{"compound": "Hf2ZrN4", "space_group": "Cmcm", "method": "r²SCAN", "atomic volume [Å³/atom]": 11.9}
{"compound": "CoAl6", "space_group": "P-1", "method": "MACE-MPA-0 (machine-learned potential)", "atomic volume [Å³/atom]": 15.2}
{"compound": "CoGe2 (cobalt digermanide)", "space_group": "Fm-3m", "method": "PBEsol", "atomic volume [Å³/atom]": 14.5}
{"compound": "LiSbO2", "space_group": "P2_1/m", "method": "SOGGA", "atomic volume [Å³/atom]": 14.1}
{"compound": "ordered Rb2Al1.5In0.5Ga", "space_group": "Imm2", "method": "PBEsol", "atomic volume [Å³/atom]": 31.3}
{"compound": "AuCu4MgZn3", "space_group": "Fmm2", "method": "HSE06", "atomic volume [Å³/atom]": 14.1}
{"compound": "FeB (iron monoboride)", "space_group": "Cmcm", "method": "HISS", "remark": "doubtful", "atomic volume [Å³/atom]": 8.8, "experiment": "FeB (Pnma): volume = 8.23 Å³/atom (300 K, diffraction)"}
{"compound": "ScKSe2", "space_group": "P-3m1", "method": "PBEsol", "atomic volume [Å³/atom]": 25.6}
{"compound": "ordered ScZrFeSi0.5Ge1.5", "space_group": "Cm", "method": "MACE-MPA-0 (machine-learned potential)", "atomic volume [Å³/atom]": 16.8}
{"compound": "MgCaTe2O8", "space_group": "P-3m1", "method": "MACE-MPA-0+D3(BJ) (machine-learned potential)", "atomic volume [Å³/atom]": 15.6}
{"compound": "RbK2OsO4", "space_group": "I-4m2", "method": "r²SCAN", "atomic volume [Å³/atom]": 18.5}
{"compound": "HgCd5Te6", "space_group": "P31m", "method": "Stillinger-Weber (force field)", "atomic volume [Å³/atom]": 33.9}
{"compound": "HgCd5S3TeSe2", "space_group": "Cm", "method": "PBEsol", "atomic volume [Å³/atom]": 27.5}
{"compound": "hexagonal close-packed aluminum", "method": "CHGNet 0.3.0 (machine-learned potential)", "atomic volume [Å³/atom]": 16.6, "experiment": "Al (Fm-3m): volume = 16.60 Å³/atom (diffraction)"}
{"compound": "Ca2Mg3Ir", "space_group": "P63/mmc", "method": "r2SCAN+D3(BJ)", "atomic volume [Å³/atom]": 22.7}
{"compound": "ScPd2Ga", "space_group": "Fm-3m", "method": "PBEsol", "atomic volume [Å³/atom]": 15.6, "experiment": "volume = 15.97 Å³/atom (diffraction)"}
{"compound": "Pb2TaRuO6", "space_group": "R-3", "method": "PBEsol", "atomic volume [Å³/atom]": 12.6}
{"compound": "ordered Ba0.75Ca0.25ZnSn", "space_group": "C2/m", "method": "PBEsol", "atomic volume [Å³/atom]": 28.9}
{"compound": "Mo3Nb2Ti", "space_group": "Cmm2", "method": "r²SCAN", "atomic volume [Å³/atom]": 16.5}
{"compound": "CuAg9", "space_group": "P4/m", "method": "r²SCAN", "atomic volume [Å³/atom]": 16.7}
{"compound": "CrN (chromium nitride)", "space_group": "P6_3/mmc", "method": "PET-OMat-S (machine-learned potential)", "atomic volume [Å³/atom]": 8.1, "experiment": "CrN (Fm-3m): volume = 8.92 Å³/atom (diffraction)"}
{"compound": "V2MoWPd8", "space_group": "I4/mmm", "method": "PBEsol", "atomic volume [Å³/atom]": 14.3}
{"compound": "NbV5Ta", "space_group": "P-1", "method": "PET-OMat-S (machine-learned potential)", "atomic volume [Å³/atom]": 15.0}
{"compound": "Au2Ag3In2", "space_group": "C2/m", "method": "r²SCAN", "atomic volume [Å³/atom]": 18.8}